Computed values

| compound | space group | system | functional | remark | theoretical direct gap E_g,dir [eV] | experimental value |
|---|---|---|---|---|---|---|
| InGaAlAs3 | Imm2 | - | DFT (PBE) | - | 0.267 | - |
| 3C-silicon carbide | - | under 15 GPa | GFN1-xTB (tight binding) | - | 3.908 | SiC (3C, F-43m) at ambient pressure: smallest direct gap = 6.0 eV (298 K) |
| Na3OCl | Pm-3m | +1.5% biaxial strain in the (001) plane | rSCAN | - | 2.568 | - |
| wurtzite magnesium telluride | - | - | DFT-LDA | - | 2.261 | band gap = 3.49 eV (β, wurtzite, direct) |
| α-aluminum fluoride | R3̄c, No. 167 | under 5 GPa | mBJ | - | 11.62 | AlF3 (R-3c) at ambient pressure: band gap = 11.0 eV (approximate value) |
| trigonal As2 Ca1 Mg2 | P3̄m1, No. 164 | biaxially strained by -0.75% in the (0001) plane | GW (G0W0 from PBE) | - | 2.575 | - |
| KTaO3 | Pm-3m | at 10 GPa | DFT-LDA | - | 2.781 | KTaO3 (Pm-3m) at ambient pressure: smallest direct gap = 4.15 eV (295 K, spectroscopic ellipsometry) |
| rhombohedral Cs1 Te2 Y1 | R3̄m, No. 166 | - | PBE0@PBE | - | 3.445 | - |
| tetragonal Ga1 In1 N2 | P4̄m2, No. 115 | - | PBE0 | - | 1.983 | In0.5Ga0.5N (alloy, wurtzite, P63mc): band gap = 1.75 eV (film, 295 K, optical absorption) |
| tetragonal B1 In1 N2 | P4̄m2, No. 115 | - | HSE06 hybrid DFT | - | 1.982 | - |
| α-GeTe | R3m | -3% uniaxial strain along [1-100] | r2SCAN meta-GGA | - | 0.844 | - |
| NaCl-type sodium iodide | - | under 2 GPa | DFT (PBE) | - | 3.854 | NaI (Fm-3m) at ambient pressure: band gap = 5.8 eV |
| wurtzite BP | P63mc | - | GW (G0W0 from PBE) | - | 3.607 | BP (F-43m): smallest direct gap = 4.25 eV (film, photo- and electroreflectance) |
| fluorite-type strontium chloride | Fm3̄m, No. 225 | under 4.5 GPa | DFT (PBEsol) | - | 5.244 | SrCl2 (Fm-3m) at ambient pressure: band gap = 7.5 eV |
| cubic cesium auride (CsAu) | Pm3̄m, No. 221 | uniaxial strain ∥ [001]: -3.6%, transverse dimensions constant | DFT (PBE) | - | 1.248 | - |
| rock-salt strontium oxide | - | - | revPBE | - | 3.462 | smallest direct gap = 5.79 eV (NaCl type, single crystal, 2 K, direct gap at X point) |
| indium nitride (InN) | - | under biaxial strain of +2.4% in the (0001) plane, other dimensions fixed | PBE0 | doubtful: the step to a band edge, which was taken from another method's bands, may not hold here | 1.195 | unstrained InN (wurtzite, P63mc): band gap = 0.7 eV (298 K, approximate) |
| zinc-blende SiGe | F-43m | - | PBE0 | - | 3.422 | - |
| tetragonal Al1 B1 P2 | P4̄m2, No. 115 | - | GW (G0W0 from PBE) | - | 1.483 | - |
| rock-salt cesium fluoride | - | under 3 GPa | HSE06@PBE | - | 7.500 | - |
| B1 lead sulfide | - | biaxially strained by +2.4% in the (001) plane | GW (G0W0 from PBE) | - | 0.878 | unstrained PbS (rocksalt, Fm-3m): smallest direct gap = 0.41 eV (300 K) |
| cubic BAs | F-43m | - | PBE+D3(BJ) | - | 3.338 | smallest direct gap = 4.12 eV (298 K, ellipsometry) |
| tetragonal Al1 In2 N4 Sc1 | I4̄m2, No. 119 | - | PW91 | - | 1.154 | - |
| Cd2SeTe | R3m | - | PBE0@PBE | - | 1.604 | - |